Within HSE06, Hf2CN4 (P-3m1) is found to have a calculated smallest direct gap of 3.860 eV. Within HSE06, GaLiC (F-43m) is found to have a calculated smallest direct gap of 2.840 eV. Within PBEsol, NaGeCl3 (R3c) (+2.25% biaxial strain parallel to (0001)) is found to have a calculated smallest direct gap of 3.220 eV. Within HSE06, SrCaSn (F-43m) is found to have a calculated smallest direct gap of 1.065 eV, a G_Hill of 19.35 GPa, an isotropic Young's modulus in the Voigt–Reuss–Hill (VRH) scheme of 47.45 GPa, an elastic modulus C11 of 62.44 GPa, an elastic modulus C12 of 12.08 GPa and an elastic modulus C44 of 16.21 GPa. KRbTe (P4/nmm) was studied in HSE06, where its calculated smallest direct gap equals 2.619 eV. BiNbO4 (I41/amd) was studied in HSE06, where its calculated smallest direct gap equals 4.482 eV. In the lab, BiNbO4 (P-1) shows a band gap of 3.36 eV (powder, diffuse reflectance). Within HSE06, FrRb2Ag3P2 (R-3m) is found to have a calculated smallest direct gap of 2.010 eV. wurtzite carborundum was studied in GW (G0W0 from HSE06), where its calculated smallest direct gap equals 5.464 eV. In the lab, SiC (3C, F-43m) shows a smallest direct gap of 6.0 eV (298 K). ZnHg2CaS4 (P3m1) was studied in HSE06, where its calculated smallest direct gap equals 1.386 eV. Within HSE06, hafnium germanate (HfGeO4) (Cmmm) (+1% biaxial strain parallel to (001)) is found to have a calculated smallest direct gap of 3.345 eV. Si3GeC6 (Cm) (-0.75% biaxial strain parallel to (100)) was studied in HSE06, where its calculated smallest direct gap equals 2.019 eV, its ΔE vs. the undeformed cell equals 1.856 meV per atom and its mean in-plane normal stress in the tension-positive convention equals -4.027 GPa. ZnMgSe2 (P-4m2) ([100]–[001] shear strain: +2.25%) was studied in DD-r²SCANH, where its calculated smallest direct gap equals 3.356 eV.